At the r2SCAN level, Cu3 Rh2 [R-3m] shows a density of 10.48 g/cm³, an energy above competing phases of 44 meV/atom, a cohesive energy of 4.47 eV/atom and a states at Fermi level of 0.82 per eV per atom. According to HSE06, Cs4 Fe2 O5 [C2/c] has a largest atomic moment of 3.65 μB, a magnetisation of 0.00 T and a lead of parallel spins over the best other order of -128 meV per magnetic atom. At the r2SCAN level, SrAlSiN3 [Pmc21] shows a bulk modulus of 171 GPa. At the r2SCAN level, the (110) surface of ZnAl2GeN4 [I-42m] shows a semilocal electron affinity of 2.97 eV and a semilocal ionisation energy of 6.36 eV. At the r2SCAN level, HfIr3 [Pm-3m] shows a density of 20.47 g/cm³, an energy above competing phases of -129 meV/atom, a cohesive energy of 7.78 eV/atom and a states at Fermi level of 0.66 per eV per atom. According to HSE06, calcium metasilicate-walstromite has a theoretical least direct gap of 6.59 eV. At the r2SCAN level, chalcopyrite TlCuS2 [I-42d] (face: (0 0 1)) shows a mean surface energy of the equilibrium shape of 0.41 J/m², a flatness of the equilibrium shape of 1.01, an elongation of the equilibrium shape of 1, a sphericity of the equilibrium shape of 0.98, a formation energy of a 5 nm particle of -0.251 eV per atom and a share of the equilibrium shape on {001} of 3.7 %. At the r2SCAN+rVV10 level, Bi1 Cu2 K1 S3 [P-1] shows a density of 5.13 g/cm³, an energy above competing phases of 43 meV/atom and a cohesive energy of 3.58 eV/atom. At the r2SCAN level, RhCu2 [P-3m1] (remark: the magnetic order is undecided) shows a net magnetic moment of 0.00 μB/atom. At the r2SCAN level, orthorhombic perovskite CaVO3 (120) shows a surface energy of 0.96 J/m2. At the r2SCAN+rVV10 level, Li2 Se3 Sn1 [Cc] shows a density of 4.04 g/cm³, an energy above competing phases of -7 meV/atom and a cohesive energy of 3.41 eV/atom. In the lab, Li2 Se3 Sn1 (monoclinic) shows a density of 4.078 g/cm³ (single crystal, calculated from X-ray cell). At the r2SCAN+rVV10 level, Ag6 Cd2 Sn1 [P-1] shows a density of 10.02 g/cm³, an energy above competing phases of 23 meV/atom, a cohesive energy of 2.82 eV/atom and a states at Fermi level of 0.27 per eV per atom. At the r2SCAN level, P15 Tb16 W1 [Im-3m] (remark: 4f moments left out) shows a net magnetic moment of 0.00 μB/atom. According to r2SCAN, MoNi4 [I4/m] has a net magnetic moment of 0.00 μB/atom. At the the study of a defect (r2SCAN, against HSE06's band edges) level, a S interstitial defect in Al1 In1 O3 [P63/mmc] shows a defect's formation energy in mid-gap, under the growth that favours it of 4.77 eV and an interstitial's formation energy in mid-gap, from its element of 4.63 eV. At the r2SCAN level, ordered Ga0.75Al0.25P [I-42m] shows a static permittivity that screens a point charge of 10.9. According to r2SCAN, Pr5As4Te [Immm] has a formation energy of -1.79 eV/atom. According to r2SCAN, Y2TlPb3 [Amm2] has a net magnetic moment of 0.00 μB/atom. According to r2SCAN, the (010) surface of Ca2Pt4Al3 [Cmce] has a surface energy of 1.23 J/m2. According to rev-vdW-DF2, orthorhombic palladium disulfide has a volume of 19.1 Å³/atom. Experiment gives it a volume of 18.99 Å³/atom (diffraction). According to HSE06+D3, chalcopyrite silver indium selenide [I-42d] has a volume of 26.9 Å³/atom. As measured, it has a volume of 27.00 Å³/atom (diffraction). At the r2SCAN+rVV10 level, Bi2 Mg1 Sn1 [I-42d] (remark: with most of the surface rearranged) shows an elongation of the equilibrium shape of 1.1, a flatness of the equilibrium shape of 1, a share of the equilibrium shape on its main form of face of 37 %, a mean surface energy of the equilibrium shape of 0.49 J/m², a formation energy of a 5 nm particle of 0.113 eV per atom and a sphericity of the equilibrium shape of 0.96. According to r2SCAN, Pd15 Se32 V1 [P-1] has a formation energy of -0.33 eV/atom. At the r2SCAN level, Ca2 Ce1 O4 [Pbam] shows a volume of 14.5 Å³/atom.